We ran PBE on tetragonal ZnMgO2 in P-4m2 (ε_biax = +1% in the (001) plane) and found that its volume is 12.3 Å³/atom.
When MgCuPBr in R3m is calculated with LDA, the electronic DOS in a window of about ±0.2 eV centered on the Fermi energy is 0.300 states/eV per atom and the average Fermi velocity is 5.571 10⁵ m/s.
When tetragonal perovskite TiPbO3 (ε_biax = +2.4% in the (100) plane) is calculated with PBEsol, the lattice parameter c is 4.287 Å, the ρ is 7.761 g/cm^3, the mean nearest-neighbour (NN) spacing is 1.994 Å, the min. Ti–1NN distance is 1.760 Å, the longest Ti–X distance (X = first-shell neighbor) is 2.017 Å and the out-of-plane strain normal to (100) is -1.649 %. As measured, unstrained TiPbO3 (P4mm) has a density of 7.9 g/cm³ (single crystal). As measured, unstrained TiPbO3 (tetragonal perovskite, P4mm) has a = 3.904, c = 4.152 Å (300 K).
We ran rigid-ion Morse (force field) on tetragonal TiZrBa2O6 in P4mm (ε_biax = +1.5% in the (110) plane) (remark: doubtful) and found that its E(ε) − E(0) is 6.334 meV per atom and its average in-plane stress (tensile positive) is 4.761 GPa.
When Li2TaNbO6 in R3 (-1% uniaxial strain along [0001]) is calculated with PBE, the mh* (harmonic average over directions) is 2.012 m₀, the E(ε) − E(0) is 0.671 meV per atom and the tension-positive uniaxial stress is -1.971 GPa.
When monoclinic Ti2SrBaO6 in Cm (ε_biax = +1% in the (001) plane) is calculated with MACE-MPA-0+D3(BJ) (machine-learned potential), the volume is 12.7 Å³/atom.
When tetragonal HfMo2CN2 in I4/mmm is calculated with PW91, the calculated VBM–CBM gap is 0.00 eV.
We ran PBEsol on orthorhombic SnHfGe2O8 in Cmm2 (ε_biax = +1.5% in the (001) plane) (remark: without LO-TO splitting) and found that its highest phonon wavenumber at q = 0 (without LO–TO splitting) is 775 cm-1.
We ran PBE on monoclinic NbSe2Br2 in C2/m (ε_biax = +2.4% in the (001) plane) and found that its average electron effective mass is 0.55 m₀.
We ran PBE0 on triclinic V4BiLiO12 in P-1 (pressurized to 5 GPa) and found that its calculated minimum direct band gap is 3.166 eV.
We ran PBE on half-Heusler BiPtDy and found that its electronic DOS in a window of about ±0.2 eV centered on the Fermi energy is 5.219 states/eV per atom, its average Fermi velocity is 0.290 10⁵ m/s, its near-EF spin polarization is -96.95 % and its maximum spin magnetic moment on a single atom is 4.794 Bohr magnetons.
We ran PBEsol on orthorhombic CuMgO2 in Pmn2_1 and found that its magnetic moment is 0.19 μ_B/atom.
When monoclinic PtZrSe4 in P2/m (pressurized to 1.5 GPa) is calculated with r²SCAN+D3(BJ), the volume is 22.4 Å³/atom.
When MgZn2O3 in Cmc21 (-2% biaxial strain in the (010) plane) is calculated with PBE, the longest O–X distance (X = first-shell neighbor) is 2.006 Å and the out-of-plane strain normal to (010) is 2.103 %.
When bcc Fe in Im-3m (started as bcc) is calculated with MEAM (force field), the incompressibility is 173 GPa. In the lab, Fe (Im-3m) shows a bulk modulus of 167 GPa (α (bcc), 300 K).
We ran PBEsol on rhombohedral NbTaCN in R3m (ε_biax = +1% in the (10-10) plane) and found that its electronic DOS in a window of about ±0.2 eV centered on the Fermi energy is 0.298 states/eV per atom, its average Fermi velocity is 7.778 10⁵ m/s, its E(ε) − E(0) is 4.050 meV per atom and its average in-plane stress (tensile positive) is 5.994 GPa.
We ran PBEsol on orthorhombic MoW2O9 in Cmmm (ε_biax = -3% in the (010) plane) and found that its a-axis length is 7.185 Å, its unit-cell edge length b is 12.92 Å, its lattice parameter c is 3.689 Å, its ρ is 5.891 g/cm^3, its mean nearest-neighbour (NN) spacing is 1.866 Å and its min. O–1NN distance is 1.844 Å.
We ran r2SCAN on an isolated sheet of ZrS2 (+4% uniaxial strain along the shortest lattice vector, other dimensions fixed) and found that its E_vac − E_VBM is 6.82 eV.
We ran PBEsol on trigonal CoRu in P3m1 and found that its formation enthalpy is 0.13 eV per atom.
When orthorhombic ZrSi in Cmmm is calculated with PBEsol, the lowest optical phonon frequency at Γ (imaginary shown as negative) is 111.1 cm-1.
When rhombohedral Sn2ZnMgO6 in R3 is calculated with MACE-MPA-0 (machine-learned potential), the incompressibility is 167 GPa.
When Hf3Si3N8 in C2 is calculated with PBEsol (remark: doubtful), the mh* (harmonic average over directions) is 1.331 m₀.
We ran HSE06@PBE on scheelite WSrO4 in I4_1/a (ε = +3.6% along [001], all other strain components zero) and found that its calculated minimum direct band gap is 6.246 eV.
When rhombohedral TiAl2BaO6 in R32 is calculated with SevenNet-l3i5+D3(BJ) (machine-learned potential), the volume is 10.7 Å³/atom.